First-principles data

NiZnAl2 (space group P2_1/m, #11) (ε_biax = +2% in the (010) plane) was studied in PET-OMat-S (machine-learned potential), where its cell volume per atom equals 14.5 Å³/atom. Experimentally, SiO2 (P63/mmc) at ambient pressure has a volume of 15.23 Å³/atom (diffraction). Within Vashishta (force field), beta-tridymite SiO2 (at p = 4 GPa) is found to have a cell volume per atom of 15.7 Å³/atom. Within PET-OMat-S (machine-learned potential), Mn2SeTe (space group P-6m2) is found to have a cell volume per atom of 21.2 Å³/atom. Pd6GeBi (space group R-3m) was studied in DFT-PBE, where its cell volume per atom equals 16.6 Å³/atom. La3Y3TaNbO14 (space group P1, #1) (ε_biax = +1.6% in the (001) plane) was studied in SevenNet-0 (machine-learned potential), where its cell volume per atom equals 14.7 Å³/atom. Measurements on unstrained LaAlO3 (Pm-3m) find a volume of 11.11 Å³/atom (diffraction). Within DFT-PBE, cubic LaAlO3 (ε_biax = +1.5% in the (111) plane) is found to have a cell volume per atom of 11.4 Å³/atom. AgInAsCl (space group I212121) (+1% biaxial strain in the (001) plane) was studied in optB88-vdW, where its cell volume per atom equals 28.7 Å³/atom. As measured, Si2N2O (Cmc21) at ambient pressure has a volume of 11.82 Å³/atom (diffraction). sinoite (Si2N2O) (at p = 5 GPa) was studied in PBE+D3, where its cell volume per atom equals 11.4 Å³/atom. When InF3 (R-3c) is measured, the volume is 15.19 Å³/atom (diffraction). InF3 (space group R-3c, #167) was studied in DFT-PBE, where its cell volume per atom equals 16.4 Å³/atom. LaPt3Ga2 (space group P6/mmm, #191) (ε_biax = +2% in the (0001) plane) was studied in DFT-PBEsol, where its cell volume per atom equals 18.4 Å³/atom. TiSi4C5 (space group I-4m2, #119) was studied in DFT-PBE, where its cell volume per atom equals 11.0 Å³/atom. Within optB86b-vdW, PdNiGe2 (space group Pmn2_1, #31) (ε_biax = -2.4% in the (010) plane) is found to have a cell volume per atom of 14.8 Å³/atom. Within rev-vdW-DF2, Pt2S3Se (space group P3m1, #156) is found to have a cell volume per atom of 19.9 Å³/atom. Measurements on MgY (Pm-3m) find a volume of 27.65 Å³/atom (diffraction). B2 MgY (space group Pm-3m) was studied in DFT-PBE, where its cell volume per atom equals 27.5 Å³/atom. Within DFT-PBEsol, ZrTiO4 (space group I-4m2, #119) (ε_biax = -3% in the (001) plane) is found to have a cell volume per atom of 12.5 Å³/atom. ZnSiN2 (space group R3m, #160) (ε_biax = +0.8% in the (0001) plane) was studied in DFT-PBE, where its cell volume per atom equals 10.9 Å³/atom. AgY2Ge2 (space group P4/mbm, #127) was studied in DFT-PBE, where its cell volume per atom equals 21.9 Å³/atom. Within SevenNet-0 (machine-learned potential), LuPrSn6 (space group P4/mmm) (+0.8% biaxial strain in the (001) plane) is found to have a cell volume per atom of 26.8 Å³/atom. Experiment gives unstrained Ga (Cmce) a volume of 19.47 Å³/atom (diffraction). Within RPBE+D3, alpha-Ga (ε_biax = -3.6% in the (001) plane) is found to have a cell volume per atom of 19.2 Å³/atom. Within PBE+D3(BJ), As2InB3N6 (space group P3m1, #156) (at p = 8 GPa) is found to have a cell volume per atom of 10.6 Å³/atom. Ta2TiCN2 (space group Pm, #6) was studied in MACE-MPA-0 (machine-learned potential), where its cell volume per atom equals 11.4 Å³/atom. Within DFT-PBEsol, Ga4PAs3 (space group Cm, #8) is found to have a cell volume per atom of 22.0 Å³/atom. Within DFT-PBEsol, SnGeHf2O8 (space group Cmm2, #35) is found to have a cell volume per atom of 11.8 Å³/atom. ScGe2InTe5 (space group P3m1, #156) (at p = 4 GPa) was studied in rev-vdW-DF2, where its cell volume per atom equals 26.6 Å³/atom.